First-principles data

With DFT-r2SCAN, we obtain for GdNiSn2 in Pnma (remark: the magnetic order is undecided) a maximum magnetic moment on an individual atom of 7.14 μB, a magnetic polarization J of 0.32 T, a modulus of the electron spin polarization P(EF) of 3 % and an E(lowest non-FM order) − E(FM) of -10 meV per magnetic atom.

With DFT-r2SCAN, we obtain for Ba7O48Ta16Tc in Cm (remark: the magnetic order is undecided) a maximum magnetic moment on an individual atom of 3.19 μB and a magnetic polarization J of 0.00 T.

With DFT-r2SCAN, we obtain for Al2C2Sr in Fddd a compression modulus of 125 GPa.

Calculations on ZnO in I4/m with DFT-HSE06 yield a formation enthalpy of -1.45 eV/atom. Experimentally, ZnO (wurtzite, P63mc) has a formation enthalpy of -83.17 kcal/mol, or -1.803 eV/atom.

With DFT-r2SCAN, we obtain for HfN4Zr4 in I4/m a compression modulus of 223 GPa.

Calculations on Be8Ge7P16Ru in P-4 with r2SCANh yield a theoretical band gap with SOC of 1.11 eV, a mass density of 3.53 g cm⁻³ and a formation energy ΔEcp relative to the most competing phases of 60 meV per atom.

Calculations on AlReSi in I4mm with DFT-r2SCAN yield a mass density of 9.92 g cm⁻³ and an energy of cohesion of 5.78 eV/atom.

With DFT-r2SCAN, we obtain for GeNPtSc2SrTh in P4/nmm a compression modulus of 82 GPa.

Calculations on Fe4InMn2ScSn5 in Amm2 with DFT-r2SCAN (remark: the magnetic order is undecided) yield a net spin moment of 0.00 μB/atom.

With DFT-r2SCAN, we obtain for Co4GeP3 in Pm a mass density of 7.17 g cm⁻³, a formation energy ΔEcp relative to the most competing phases of 7 meV per atom, an energy of cohesion of 4.55 eV/atom and a density of states at the Fermi level of 0.31 per eV per atom.

With r2SCAN+rVV10, we obtain for Ag3Cs9I6Sb2 in R-3m a volume per atom of 43.2 Å³/atom.

With DFT-r2SCAN, we obtain for AgCa2ClO2 in R-3m a net spin moment of 0.00 μB/atom.

With DFT-r2SCAN, we obtain for the Bi2O5(001) surface in C2/c a surface formation energy of 0.55 J m-2.

With DFT-PBEsol, we obtain for Ac3Ni4Rh2B6C3 in I4/mmm a volume per atom of 12.4 Å³/atom.

Calculations on Ca2ZrO4 in Pbam with PBEsol ΔSCF, scaled to measurement yield an estimated position of the lowest-energy 4f–5d absorption of trivalent cerium of 2.80 eV.

Calculations on Ti24Nb2O53 in C2 with r2SCAN+U yield a compression modulus of 191 GPa.

With r2SCAN with spin-orbit coupling, we obtain for Cs8Cu3Li5Te8 in P-4m2 a r2SCAN spin splitting at the valence band maximum of 0.000 meV, a VBM k-linear spin-splitting strength (r2SCAN+SOC) of 0.06 eV Å, a Rashba contribution to the spin texture at the valence band edge (r2SCAN) of 0.00 %, a r2SCAN spin splitting at the conduction band minimum of 0.000 meV and a r²SCAN linear spin-splitting constant α_CBM of 0.07 eV Å.

With G₀W₀@r2SCAN, we obtain for Dy4O5S in P2/m (remark: 4f levels left out) an offset of the lowest direct bandgap above the fundamental bandgap in one-shot GW before excitonic corrections of 0.00 eV.

Calculations on Ru4Te5Y5 in P4/n with r2SCAN+rVV10 yield a volume per atom of 22.9 Å³/atom.

With DFT-r2SCAN, we obtain for CuP15 in P21/c a mass density of 2.50 g cm⁻³ and an energy of cohesion of 3.46 eV/atom.

Calculations on Nb3Pd7Te2 in Immm with DFT-r2SCAN yield a volume per atom of 19.4 Å³/atom.

With DFT-r2SCAN, we obtain for GaOsSc2 in Fm-3m a formation enthalpy of -0.58 eV/atom.

Calculations on CdSn4Te5 in Immm with r2SCAN+rVV10 yield a compression modulus of 48 GPa.

Calculations on AlNbO3 in Cm with DFT-r2SCAN yield a mass density of 5.30 g cm⁻³, a formation energy ΔEcp relative to the most competing phases of 26 meV per atom and an energy of cohesion of 6.63 eV/atom.